Simulation summary

PBE+D3(BJ) predicts that SnPbS4 [P3m1] has a mean electron effective mass of 0.34 electron masses. GFN1-xTB (tight binding) predicts that CuPt-ordered InP₀.₅As₀.₅ (-1.5% biaxial strain in the (10-10) plane) has an energy relative to the unstrained cell of 3.271 meV/atom and a mean in-plane stress, positive in tension of -1.290 GPa. r²SCAN predicts that Ba₄Ti₃O₁₀ [Cmce, no. 64] (at 9 GPa) has a computed band gap of 2.29 eV. r²SCAN gives VCoNiSi₃ [R3m, no. 160] (+2.4% uniaxial strain along [0001]) a mean transverse strain of -0.560 %. LAK predicts that GeSb2Se4 [I-4m2] has a formation energy of -0.04 eV per atom. mBJ predicts that NiO2 [R-3m] has a computed band gap of 2.15 eV. CHGNet 0.3.0+D3(BJ) (machine-learned potential) predicts that CrF2 [P21/c] (+1.2% biaxial strain in the (100) plane) has a volume of 13.2 Å³ per atom. When unstrained CrF2 (P21/c) is measured, the volume is 12.96 Å³/atom (diffraction). PBE+U gives VAlO₃ [Pnma, no. 62] a largest spin moment on one atom of 1.949 μB. SevenNet-0 (machine-learned potential) predicts that Pd₃CuIn₂ [P6̄m2, no. 187] (at 12 GPa) has a volume of 15.4 Å³ per atom. PBEsol+SOC predicts that YSc [P6̄m2, no. 187] (+2.4% biaxial strain in the (0001) plane, other dimensions held) has a density of states within about 0.2 eV of the Fermi level of 1.971 states/eV per atom and a mean Fermi velocity of 2.413 10⁵ m/s. GFN1-xTB (tight binding) predicts that ordered Al₀.₅Ga₀.₅As [F4̄3m, no. 216] has an energy relative to the P-4m2 order of 5.024 meV/atom. GGA-PBE gives LiLa₂ZnIn₂ [P6̄m2, no. 187] (on the lattice of LiGd2ZnIn2) a density of states within about 0.2 eV of the Fermi level of 0.986 states/eV per atom. EAM (force field) gives Pd₂PtNi₅ [Cmmm, no. 65] a lowest optical phonon at the zone centre (negative if imaginary) of 77.33 cm⁻¹. GGA-PBEsol predicts that TiNbAlC [P6̄m2, no. 187] (+1.6% biaxial strain in the (0001) plane, other dimensions held) has a density of states within about 0.2 eV of the Fermi level of 0.370 states/eV per atom, an energy relative to the unstrained cell of 8.587 meV/atom and a mean in-plane stress, positive in tension of 6.333 GPa. r²SCAN gives SrNaIn₂ [Fm3̄m, no. 225] (-2.4% uniaxial strain along [110]) a volume of 29.5 Å³ per atom. SCAN predicts that NbMo [Cmmm, no. 65] (+1.8% shear strain between [010] and [001]) has a density of states within about 0.2 eV of the Fermi level of 0.601 states/eV per atom, a mean Fermi velocity of 7.773 10⁵ m/s, an energy relative to the unstrained cell of 2.194 meV/atom and a shear stress of 2.288 GPa.